- lithium aluminum bromide in #63: LDA static relative permittivity 6.9
- Cd3Se2Br2 in P-4m2: r2SCAN+D4, averaged at 300 K ⟨m$_h$*⟩ 1.06 m_0
- P2-sodium cobalt oxide, temperature: 300: Boltzmann equation in PET-MAD (on a structure that the potential relaxed and DFT didn't) mean lattice thermal conductivity κ$_L$ at room temperature (BTE, machine learning potential) 37.50 W/m·K, phonon thermal conductivity in the direction of highest conductivity at room temperature from Boltzmann transport calculations with an ML potential 51.10 W/m·K, lattice contribution to the thermal conductivity at room temperature, minimized over direction (Boltzmann equation, ML interatomic potential) 10.5 W/m·K, κ$_{ph}$ anisotropy ratio (max/min, 300 K, MLFF + BTE) 4.86, mean lattice contribution to the thermal conductivity at room temperature with all elements monoisotopic (Boltzmann equation, machine-learnt potential) 37.60 W/m·K, mean frequency-normalised phonon linewidth at room temperature from MLIP-based Boltzmann transport 0.8 %; vs observed: NaCoO2 (R-3m): thermal conductivity 37 W/(m K) (in the basal plane, 300 K)
- Ag$_2$HgF$_4$ in Pbam: r2SCAN+rVV10 V/N 14.7 Å³ per atom
- LiBePO4 in Pna21: HSE06 calculated lowest direct bandgap 8.53 eV
- Rb$_4$AuCl$_3$ in P4/mmm: HSE06 calculated energy gap 2.80 eV
- CdAs$_2$ (cadmium diarsenide) in I4$_1$22: r2SCAN+rVV10 (remark: without LO-TO splitting) ω$_{max}$(Γ) 258 1/cm
- TlSbS$_2$ (thallium antimony sulfide) in P2$_1$/c: r2SCAN+rVV10 electron effective mass for density of states calculations 1.23 m_0, lightest principal electron mass 0.26 m_0, electron effective mass in the heaviest direction 0.59 m_0, splitting between the lowest and next conduction bands at the conduction band minimum 0.04 eV, DOS effective mass m$_d$* for holes 0.54 m_0, minimum eigenvalue of the hole effective-mass tensor 0.25 m_0
- NaSnTa$_2$S$_4$ in P3m1: r2SCAN density 6.75 g/cm3, atomisation energy per atom 5.16 eV per atom, Fermi-level density of states 0.20 per eV per atom
- Ca$_2$NiCd in Cmcm: r2SCAN photon-energy span of the hyperbolic band 0.00 eV, C* value in CIELAB colour space 2, CIELAB L* 79, red–green coordinate a* 2, b* -1, smallest principal value of ħω_p 3.31 eV
- Na$_2$LiSb in F$\bar{4}$3m: PBE formation energy from the elements -0.47 eV per atom
- VP2 in C2/m: PBEsol, quasi-harmonic to first order orientationally averaged linear TEC α at room temperature (GGA-PBEsol) 6.7 ppm/°C, mean linear CTE (300–1000 K, PBEsol) 7.7 ppm/°C, Grüneisen γ (PBEsol, 300 K) 1.26, PBEsol thermal pressure coefficient at room temperature 3.27 MPa/K